tetragonal molybdenum iron boride (Mo$_{2}$FeB$_{2}$) (P4/mbm, no. 127), (110) in-plane biaxial strain of +1.6%
functional: mBEEF
density of states N(E) averaged over approximately E$_{F}$ ± 0.2 eV: 0.463 states/eV per atom
near-E$_{F}$ spin polarization: 8.20 %
maximum site-projected spin moment: 2.116 μ_B

cubic intermetallic Mg$_{2}$NiCd (Fm$\bar{3}$m, no. 225), same cell size and shape as Mg$_{2}$NiCu
functional: r2SCAN
density of states N(E) averaged over approximately E$_{F}$ ± 0.2 eV: 0.334 states/eV per atom
average Fermi velocity: 9.414 10⁵ m/s
single-crystal elastic constant C11: 157.5 GPa
single-crystal elastic constant C12: 128.6 GPa
single-crystal elastic constant C44: 83.64 GPa
maximum site-projected spin moment: 0.000 μ_B

orthorhombic iron nickel boride (FeNi$_{3}$B$_{4}$) (Pmm2, no. 25)
functional: PBEsol
density of states N(E) averaged over approximately E$_{F}$ ± 0.2 eV: 0.405 states/eV per atom
near-E$_{F}$ spin polarization: -14.33 %
maximum site-projected spin moment: 1.020 μ_B
magnetocrystalline anisotropy energy (positive for an easy axis): 0.004 meV per atom
magnetocrystalline anisotropy energy per unit volume (positive values favor an easy axis): 0.074 MJ/m³
m$_{L}$ (most magnetic element): 0.011 μ_B

tetragonal PdRhLaSbAs (P4/nmm, no. 129), under biaxial strain of -4.5% in the (001) plane, other dimensions fixed
functional: OFR2
remark: doubtful
density of states N(E) averaged over approximately E$_{F}$ ± 0.2 eV: 0.376 states/eV per atom

Cu2NiSn (P4/mmm), -3% uniaxial strain along [110]
functional: WC
density of states N(E) averaged over approximately E$_{F}$ ± 0.2 eV: 0.420 states/eV per atom
average Fermi velocity: 7.321 10⁵ m/s
uniaxial stress σ (positive in tension): -6.530 GPa

Ni2CoGe (F-43m)
functional: r2SCAN
density of states N(E) averaged over approximately E$_{F}$ ± 0.2 eV: 1.048 states/eV per atom
average Fermi velocity: 2.070 10⁵ m/s

tetragonal intermetallic Ti$_{2}$AuAl (I4/mmm, no. 139)
functional: PBEsol
density of states N(E) averaged over approximately E$_{F}$ ± 0.2 eV: 1.261 states/eV per atom
average Fermi velocity: 3.058 10⁵ m/s

Ta2W3 (R-3m), -3% uniaxial strain along [0001]
functional: r2SCAN
density of states N(E) averaged over approximately E$_{F}$ ± 0.2 eV: 0.511 states/eV per atom
strain-induced change in total energy: 12.86 meV per atom
uniaxial stress σ (positive in tension): -9.377 GPa

cubic intermetallic V$_{3}$Mo$_{5}$ (Im$\bar{3}$m, no. 229)
functional: TM
density of states N(E) averaged over approximately E$_{F}$ ± 0.2 eV: 0.548 states/eV per atom

cubic intermetallic LuNi$_{2}$ (Fd$\bar{3}$m, no. 227), same cell size and shape as ScNi$_{2}$
functional: r2SCAN
density of states N(E) averaged over approximately E$_{F}$ ± 0.2 eV: 0.511 states/eV per atom
maximum site-projected spin moment: 0.000 μ_B

monoclinic intermetallic Ti$_{2}$CoAl$_{4}$ (Cm, no. 8)
functional: LDA
density of states N(E) averaged over approximately E$_{F}$ ± 0.2 eV: 0.742 states/eV per atom

cubic yttrium tungsten fluoride (YWF$_{6}$) (Fm$\bar{3}$m, no. 225)
functional: PBEsol
density of states N(E) averaged over approximately E$_{F}$ ± 0.2 eV: 1.583 states/eV per atom

La2NiO4 (I4/mmm)
functional: BEEF-vdW
remark: not the ground state
density of states N(E) averaged over approximately E$_{F}$ ± 0.2 eV: 0.286 states/eV per atom
near-E$_{F}$ spin polarization: -59.10 %
maximum site-projected spin moment: 1.020 μ_B
observed: La2NiO4 (P42/ncm): ordered moment 1.7 μB (for Ni, roughly)

CrPTe3 (C2/m), +1% biaxial strain in the (001) plane
functional: rev-vdW-DF2
density of states N(E) averaged over approximately E$_{F}$ ± 0.2 eV: 0.372 states/eV per atom
near-E$_{F}$ spin polarization: -4.08 %
maximum site-projected spin moment: 2.818 μ_B
strain-induced change in total energy: 1.605 meV per atom
mean in-plane stress σ$_{∥}$ (positive = tensile): 0.905 GPa

Ge3S2Te4 (P3m1), on the lattice of Hf3S2Te4
functional: MS-PBEl
density of states N(E) averaged over approximately E$_{F}$ ± 0.2 eV: 0.589 states/eV per atom

cubic cerium iridium boride (CeIr$_{3}$B) (Pm$\bar{3}$m, no. 221), under biaxial strain of -2.4% in the (001) plane, other dimensions fixed
functional: r2SCAN
density of states N(E) averaged over approximately E$_{F}$ ± 0.2 eV: 1.011 states/eV per atom
near-E$_{F}$ spin polarization: 73.90 %
maximum site-projected spin moment: 0.349 μ_B

CuIn2S4 (I-4)
functional: PBEsol
density of states N(E) averaged over approximately E$_{F}$ ± 0.2 eV: 0.751 states/eV per atom

Hf2TaS5Te (P3m1), -0.8% biaxial strain in the (0001) plane
functional: rVV10
density of states N(E) averaged over approximately E$_{F}$ ± 0.2 eV: 0.382 states/eV per atom
strain-induced change in total energy: 1.385 meV per atom
mean in-plane stress σ$_{∥}$ (positive = tensile): -1.234 GPa

tetragonal intermetallic VMoPt$_{8}$ (P4/m, no. 83)
functional: BLYP
density of states N(E) averaged over approximately E$_{F}$ ± 0.2 eV: 1.096 states/eV per atom

orthorhombic palladium selenide (PdSe$_{2}$) (Pnnm, no. 58), same cell size and shape as NiSe$_{2}$
functional: rMS-RPBEl
density of states N(E) averaged over approximately E$_{F}$ ± 0.2 eV: 0.531 states/eV per atom

hexagonal niobium manganese carbide (NbMnC) (P$\bar{6}$2m, no. 189), same cell size and shape as HfMnC
functional: HSE06
density of states N(E) averaged over approximately E$_{F}$ ± 0.2 eV: 0.290 states/eV per atom

Cr3Au7 (C2/m)
functional: HSE06
remark: not the ground state
density of states N(E) averaged over approximately E$_{F}$ ± 0.2 eV: 0.256 states/eV per atom
near-E$_{F}$ spin polarization: 1.10 %
maximum site-projected spin moment: 4.147 μ_B

monoclinic intermetallic Au$_{6}$In$_{2}$Bi (C2/m, no. 12)
functional: r2SCAN
density of states N(E) averaged over approximately E$_{F}$ ± 0.2 eV: 0.327 states/eV per atom

tetragonal platinum indium germanide (Pt$_{5}$InGe) (P4/mmm, no. 123), (001) in-plane biaxial strain of +0.75%
functional: r2SCAN+SOC
density of states N(E) averaged over approximately E$_{F}$ ± 0.2 eV: 0.481 states/eV per atom

tetragonal lutetium nickel indium silicide (Lu$_{2}$Ni$_{4}$InSi$_{3}$) (P$\bar{4}$m2, no. 115), same cell size and shape as La$_{2}$Ni$_{4}$InSi$_{3}$
functional: LAK
density of states N(E) averaged over approximately E$_{F}$ ± 0.2 eV: 0.538 states/eV per atom

rhombohedral intermetallic Mo$_{3}$Co$_{2}$Cu$_{3}$ (R32, no. 155), same cell size and shape as Mo$_{3}$Ir$_{2}$Cu$_{3}$
functional: PBEsol
density of states N(E) averaged over approximately E$_{F}$ ± 0.2 eV: 0.977 states/eV per atom
near-E$_{F}$ spin polarization: -2.89 %
maximum site-projected spin moment: 0.361 μ_B

tetragonal intermetallic TlBi (I4/m, no. 87)
functional: r2SCAN
density of states N(E) averaged over approximately E$_{F}$ ± 0.2 eV: 0.556 states/eV per atom

Heusler FeCo$_{2}$Ge (Fm$\bar{3}$m, no. 225)
functional: MGGAC
density of states N(E) averaged over approximately E$_{F}$ ± 0.2 eV: 0.150 states/eV per atom
near-E$_{F}$ spin polarization: 99.60 %
maximum site-projected spin moment: 3.151 μ_B

tetragonal MoGe$_{2}$, +0.8% [110] uniaxial strain
functional: PBEsol
density of states N(E) averaged over approximately E$_{F}$ ± 0.2 eV: 0.228 states/eV per atom
average Fermi velocity: 3.967 10⁵ m/s
strain-induced change in total energy: 1.016 meV per atom
uniaxial stress σ (positive in tension): 2.897 GPa

MnFe5PtCo (Amm2)
functional: GAM
density of states N(E) averaged over approximately E$_{F}$ ± 0.2 eV: 0.662 states/eV per atom
near-E$_{F}$ spin polarization: -56.34 %
maximum site-projected spin moment: 3.590 μ_B

Hf5Mn4Cu (P4/mmm)
functional: SOGGA
density of states N(E) averaged over approximately E$_{F}$ ± 0.2 eV: 1.222 states/eV per atom
maximum site-projected spin moment: 0.000 μ_B

NbGeO4 (I-4), on the lattice of VGeO4
functional: HSE06
density of states N(E) averaged over approximately E$_{F}$ ± 0.2 eV: 0.397 states/eV per atom